{"formula": "monoclinic K2PbGeO4", "sg": "C2", "xc": "HSE06", "calculated band gap Eg [eV]": 3.87}
{"formula": "rhombohedral BaSrHf2Pt4Bi4", "sg": "R3m", "xc": "PBEsol", "formation energy per atom [eV atom⁻¹]": -0.72}
{"formula": "trigonal Ti2SSe3", "sg": "P-3m1", "case": "ordered, space group P-3m1, 25% unlike pairs", "xc": "LDA", "remark": "doubtful: it includes the strain energy of another functional's geometry", "E − E(P3m1 ordering) [meV atom⁻¹]": 0.271}
{"formula": "TiFe", "sg": "Pm-3m", "case": "+3.6% biaxial strain in the (001) plane", "xc": "LDA", "remark": "doubtful", "D(E) averaged from about 0.2 eV below to about 0.2 eV above EF [states/eV per atom]": 0.390}
{"formula": "rhombohedral Co3NiSi8 (cobalt nickel silicide)", "sg": "R-3m", "case": "under biaxial strain of -1% in the (0001) plane", "xc": "MACE-MPA-0 (machine-learned potential)", "mean atomic volume [Å3/atom]": 12.9}
{"formula": "GaAl2BN4", "sg": "Pmm2", "xc": "HSE06@PBE", "calculated band gap Eg [eV]": 2.93}
{"formula": "monoclinic TiNbGeSi3", "sg": "C2", "case": "-1% uniaxial strain parallel to [100]", "xc": "PBE", "N(EF) [states/eV per atom]": 0.264}
{"formula": "MgZnO2", "sg": "Cm", "xc": "PBEsol", "mean atomic volume [Å3/atom]": 11.8}
{"formula": "CaSn2CdO4", "sg": "Pm", "xc": "LDA", "average nearest-neighbor distance at the 4-coordinate Ca site [Å]": 2.228}
{"formula": "B20 CoGe", "xc": "PBE", "remark": "doubtful: it includes the strain energy of another functional's geometry", "formation energy per atom [eV atom⁻¹]": -0.08}
{"formula": "tetragonal Ca2ScNbO6 (calcium scandium niobium oxide)", "sg": "I4/m", "xc": "PBE", "calculated band gap Eg [eV]": 3.21}
{"formula": "2H-BaMnO3", "sg": "P6_3/mmc", "case": "FM", "xc": "WC", "total magnetic moment per atom [μ_B/atom]": 0.60}
{"formula": "Cd6SSe4Te", "sg": "P3m1", "xc": "Stillinger-Weber (force field)", "bulk modulus B [GPa]": 52}
{"formula": "trigonal Mo2Se3Te", "sg": "P3m1", "case": "biaxially strained by +2.4% in the (0001) plane, cell otherwise fixed", "xc": "HSE06@PBE", "calculated band gap Eg [eV]": 0.96, "experiment": "Mo2Se3Te (alloy, P63/mmc): optical gap = 1.42 eV (1 layer, photoluminescence peak)"}
{"formula": "tetragonal GeSi3O8", "sg": "P-4", "case": "under biaxial strain of +0.5% in the (001) plane", "xc": "PW91", "calculated lowest direct bandgap [eV]": 5.019}
{"formula": "CoPd5Tl2B2", "sg": "P4/mbm", "xc": "PBE", "formation energy per atom [eV atom⁻¹]": 0.13}
{"formula": "L12 Pd3Fe", "sg": "Pm-3m", "xc": "LDA", "total magnetic moment per atom [μ_B/atom]": 1.07, "experiment": "saturation moment per atom = 1.09 μB (experimental moment per formula unit)"}
{"formula": "monoclinic NbVO5 (niobium vanadium oxide)", "sg": "Cm", "case": "pressure: 4 GPa", "xc": "PET-OMat-S (machine-learned potential)", "mean atomic volume [Å3/atom]": 13.3}
{"formula": "tetragonal BaPbSn2O6 (barium lead tin oxide)", "sg": "P4/mmm", "xc": "PBE", "calculated lowest direct bandgap [eV]": 1.637}
{"formula": "monoclinic Al5BN3P3", "sg": "Cm", "case": "pressure: 3 GPa", "xc": "PBEsol", "mean atomic volume [Å3/atom]": 13.5}
{"formula": "rhombohedral NaSbF4", "sg": "R-3m", "xc": "PET-MAD-S 1.6+D3(BJ) (machine-learned potential)", "lowest optical phonon frequency at Γ (imaginary shown as negative) [cm-1]": -130.2}
{"formula": "19H-SiC", "case": "under biaxial strain of +0.5% in the (10-10) plane", "xc": "HSE06@PBE", "calculated band gap Eg [eV]": 2.84, "experiment": "unstrained SiC (6H): band gap = 3.0 eV (approximate value)"}
{"formula": "NiO (nickel oxide)", "case": "2D sheet", "xc": "RPBE", "calculated band gap Eg [eV]": 0.00}
{"formula": "cubic Ge3N4", "sg": "I-43d", "xc": "PBE0@PBE", "calculated band gap Eg [eV]": 4.04}